Calculated properties

Formula; Space group; Case; Functional; Remark; Result; experiment
SmVO4; I41/amd; electrons; r2SCAN + SOC; -; "thermopower at 900 K for a doping level of 1e+18 cm⁻³ -656 μV K⁻¹; thermopower at 900 K for a doping level of 1e+19 cm⁻³ -458 μV K⁻¹; thermopower at 900 K for a doping level of 1e+20 cm⁻³ -264 μV K⁻¹; thermopower at 900 K for a doping level of 1e+21 cm⁻³ -99 μV K⁻¹"; -
orthorhombic FeMgGeO4; Imma, #74; at 300 K; r2SCAN+U; -; "ω at 50% κph accumulation 88 cm⁻¹; ω at 90% κph accumulation 208 cm⁻¹"; -
BiAlRhO6; P-31c; at 600 K; DFT-r2SCAN; -; "Λ_median of heat-carrying phonons 31 nm; median heat-carrier speed 3.2 km/s; τ_median of heat-conducting phonons 9.0 ps"; -
triclinic CrCaP2O7; P-1, #2; -; r2SCAN+U; -; "dNN(P–O) 1.50 Å; dNN(Cr–O) 2.04 Å; dNN(Ca–O) 2.28 Å"; -
Gd4Zr3O12; P-1; -; DFT-r2SCAN; -; "√⟨u_a²⟩ of O at 298 K 0.076 Å; RMS atomic displacement (O, b axis, 298 K) 0.080 Å; root mean square atomic displacement (O, ∥ c, 298 K) 0.081 Å"; -
MgCdSe2; I-42d; -; r2SCAN and r2SCAN+rVV10; -; maximum polar-mode LO frequency ωLO 317 cm⁻¹; -
monoclinic bismuth selenide (Bi2Se3); C2/m, #12; -; r2SCAN + SOC; The undoped crystal's own electrons and holes change the coefficient by 10 μV/K or more up to 10¹⁹ per cm³ at 600 K and up to 10²⁰ at 900 K, and the second set's often at heavier doping and lower temperature too. Those values, of which some even have their sign reversed, hang on the gap, and on giving electrons and holes the same relaxation time. r2SCAN usually makes a gap too narrow. HSE06 gives these bands a gap of 0.57 eV; "Seebeck coefficient α without doping (third most conductive axis, T = 300 K) 44 μV K⁻¹; Seebeck coefficient α without doping (third most conductive axis, T = 600 K) 117 μV K⁻¹; Seebeck coefficient α without doping (third most conductive axis, T = 900 K) 96 μV K⁻¹"; -
CuGaTeSe; Cc; at 600 K; r2SCAN+rVV10; -; "ω at 50% κph accumulation 34 cm⁻¹; ω at 90% κph accumulation 77 cm⁻¹"; -
CrAsTe; Pca21; -; DFT-r2SCAN; -; "highest lattice vibrational frequency 257 cm⁻¹; average phonon wavenumber 167 cm⁻¹; first-moment Debye temperature 321 K; largest gap in the vibrational density of states (VDOS) 50 cm⁻¹; zero-point energy 31.1 meV/atom; constant-volume specific heat (Cv, 298 K) 0.277 kJ/(kg K)"; -
VO; Pmmn; -; r2SCAN+U; -; "mean CLTE (100 K) 2.2 10⁻⁶/K; mean CLTE (200 K) 6.3 10⁻⁶/K; mean CLTE (300 K) 8.4 10⁻⁶/K; mean CLTE (400 K) 9.4 10⁻⁶/K; mean CLTE (500 K) 10.0 10⁻⁶/K; mean CLTE (700 K) 10.5 10⁻⁶/K"; -
C8H8O4Zn; P-1; holes; r2SCAN + SOC; The holes are so heavy that they may hop rather than move in bands, which the calculation assumes; "thermopower at 300 K for a doping level of 1e+18 cm⁻³ 718 μV K⁻¹; thermopower at 300 K for a doping level of 1e+19 cm⁻³ 520 μV K⁻¹; thermopower at 300 K for a doping level of 1e+20 cm⁻³ 322 μV K⁻¹; thermopower at 300 K for a doping level of 1e+21 cm⁻³ 120 μV K⁻¹"; -
cubic bismuth germanate (Bi4Ge3O12); I-43d, #220; -; DFT-r2SCAN; -; "Raman shift Δν̃ of the most intense peak 200 cm⁻¹; percentage of the total Raman spectral area in the strongest line 24; scattering efficiency of the strongest Raman-active phonon 300 ×10⁻⁹ per cm per sr; Raman efficiency summed over all modes 1300 ×10⁻⁹ per cm per sr; average ion-clamped dielectric constant 4.20"; electronic permittivity 4.335 (cubic eulytite, single crystal, 300 K, IR reflectivity)
AlB2-type manganese diboride; -; at 600 K; DFT-r2SCAN; -; "third-order force as a percentage of the second-order force for classical thermal displacements 21; percentage of the inverse lifetime of heat-carrying phonons due to four-phonon collisions 18; tunnelling contribution as a percentage of thermal conductivity 1"; -
epsilon-indium monoselenide; -; -; DFT-r2SCAN; -; "temperature coefficient of the valence band edge at 300 K (fixed lattice) 0.06 meV/K; ZPR_v at fixed lattice constants 20 meV; phonon-induced shift of the valence band top at T = 300 K in a fixed cell 32 meV"; -
stannite ZnCu2GeTe4; -; -; r2SCAN+rVV10; -; mean atomic volume 27 Å³ per atom; -
triclinic KSnSO4F; P-1, #2; electron transport; r2SCAN + SOC; -; "thermopower at 300 K for a doping level of 1e+18 cm⁻³ -585 μV K⁻¹; thermopower at 300 K for a doping level of 1e+19 cm⁻³ -389 μV K⁻¹; thermopower at 300 K for a doping level of 1e+20 cm⁻³ -210 μV K⁻¹; thermopower at 300 K for a doping level of 1e+21 cm⁻³ -93 μV K⁻¹"; -